Q: What does SevenNet-l3i5 (machine-learned potential) give for RbAgAsCl₆ [C2, monoclinic] (on the lattice of KAgAsCl6) (remark: without LO-TO splitting)?
A: The highest phonon wavenumber at q = 0 (without LO–TO splitting) is 253 cm^-1.

As measured, WSe2 (P63/mmc) has a formation enthalpy of -190.2 kJ/mol (298.15 K, third-law evaluation of vapour pressures at 1173-1423 K, uncertainty 10 kJ/mol, Knudsen effusion).
Task: estimate the r2SCAN meta-GGA result for tungsten selenide (WSe₂) [P4₂/mnm, tetragonal].
Answer: formation enthalpy -0.12 eV per atom

Task: estimate the DFT (PBEsol) result for Ca4BiS2I [I4/mmm].
Answer: direction-averaged hole mass m_h (harmonic mean) 0.345 m_0, polycrystalline shear modulus in the Voigt-Reuss-Hill approximation 27.28 GPa, E_Hill 67.40 GPa, stiffness matrix element C11 102.0 GPa and stiffness matrix element C12 15.05 GPa

Q: What does WC give for titanium germanide (Ti₃Ge) [Pm-3m, cubic] (remark: doubtful)?
A: The mean Fermi speed is 2.140 10⁵ m/s.

Q: What does mBEEF give for HfZrMoRh [P4mm]?
A: The formation enthalpy is -0.54 eV per atom.

Task: estimate the r2SCAN meta-GGA result for ordered Ge₀.₃₇₅Si₀.₆₂₅ [R3m, rhombohedral] (-0.8% uniaxial strain along [0001]) (remark: without LO-TO splitting).
Answer: highest phonon wavenumber at q = 0 (without LO–TO splitting) 497 cm^-1

Task: estimate the PET-OMAD-S (machine-learned potential) result for MgPb₃S₂Se₂ [Pmm2, orthorhombic].
Answer: lowest Γ-point phonon frequency excluding acoustic modes (imaginary reported as negative) 28.28 cm^-1

Q: What does optB88-vdW give for ordered W₀.₅Mo₀.₅S₂ [Amm2, orthorhombic]?
A: The formation enthalpy is -1.10 eV per atom.

Q: What does r2SCAN meta-GGA give for YSbO4 [I41/a] (remark: doubtful)?
A: The direction-averaged hole mass m_h (harmonic mean) is 4.497 m_0.

Q: What does TASK give for cubic Cs₂HfBr₆?
A: The calculated lowest direct bandgap is 4.531 eV.

Task: estimate the r2SCAN meta-GGA result for calcium iron silicide (CaFe₂Si₂) [I4/mmm, tetragonal] (-1% uniaxial strain along [100]) (remark: without LO-TO splitting).
Answer: highest phonon wavenumber at q = 0 (without LO–TO splitting) 370 cm^-1

When unstrained BN (F-43m) is measured, the volume is 5.91 Å³/atom (diffraction).
Task: estimate the r2SCAN+D3(BJ) result for w-BN [P6₃mc, hexagonal] (-1% biaxial strain in the (11-20) plane).
Answer: volume 5.8 Å³/atom

Task: estimate the r2SCAN meta-GGA result for ordered Sn₀.₅Ge₀.₄Si₀.₁ [R3m, rhombohedral].
Answer: lowest Γ-point phonon frequency excluding acoustic modes (imaginary reported as negative) 30.72 cm^-1

Q: What does BLYP give for VNi intermetallic [Pm-3m, cubic]?
A: The formation enthalpy is -0.01 eV per atom.

Q: What does DFT (PBEsol) give for Y₃HfAl₈ intermetallic [P3m1, trigonal]?
A: The lowest Γ-point phonon frequency excluding acoustic modes (imaginary reported as negative) is 96.35 cm^-1, the ρ_ab (phonon-limited, 300 K) is 28.50 μΩ cm, the c-axis electron-phonon resistivity at 300 K is 43.80 μΩ cm, the electron-phonon mass enhancement parameter λ is 0.269 and the electron mean free path at 300 K is 7.160 nm.

Q: What does PET-OMat-S (machine-learned potential) give for spinel Ni₂GeO₄ (remark: without LO-TO splitting)?
A: The highest phonon wavenumber at q = 0 (without LO–TO splitting) is 703 cm^-1.

Task: estimate the r2SCAN meta-GGA result for CrIn₄ intermetallic [Im-3m, cubic].
Answer: formation enthalpy 0.09 eV per atom

Q: What does r2SCAN meta-GGA give for ordered Sn₀.₅Si₀.₅HfO₄ [P2/m, monoclinic] (on the lattice of SnGe2SiO8)?
A: The calculated E_g is 3.75 eV.

Task: estimate the HSE06 hybrid DFT result for thallium manganese fluoride (TlMnF₆) [R-3, rhombohedral].
Answer: largest local spin magnetic moment μ_spin 3.713 μB

Q: What does SevenNet-0 (machine-learned potential) give for La₃AsS₂ [Immm, orthorhombic]?
A: The polycrystalline shear modulus in the Voigt-Reuss-Hill approximation is 27.95 GPa, the E_Hill is 74.73 GPa, the Poisson's ratio (Voigt–Reuss–Hill average) is 0.337, the longitudinal sound speed in the polycrystalline material is 4.437 km/s, the v_t (polycrystal) is 2.201 km/s and the θ_D from elastic constants is 246.2 K.

Q: What does PET-OMAD-S (machine-learned potential) give for Cd₇S₂Se₃Te₂ [R3m, rhombohedral]?
A: The polycrystalline shear modulus in the Voigt-Reuss-Hill approximation is 13.98 GPa, the E_Hill is 38.30 GPa, the stiffness matrix element C11 is 72.23 GPa, the stiffness matrix element C12 is 38.95 GPa, the stiffness matrix element C13 is 35.21 GPa and the stiffness matrix element C33 is 79.45 GPa.

Task: estimate the r2SCAN meta-GGA result for tantalum aluminum silicide (Ta₃Al₂Si₄) [C2, monoclinic].
Answer: mean distance d_avg of the 10 nearest atoms from the Ta site 2.735 Å

Q: What does r2SCAN meta-GGA give for InGeTe2 [R-3m] (+0.5% uniaxial strain along [1-100])?
A: The strain averaged over the two transverse directions is -0.164 %.

Task: estimate the r2SCAN meta-GGA result for ZrRhNiZn intermetallic [F-43m, cubic].
Answer: volume 14.7 Å³/atom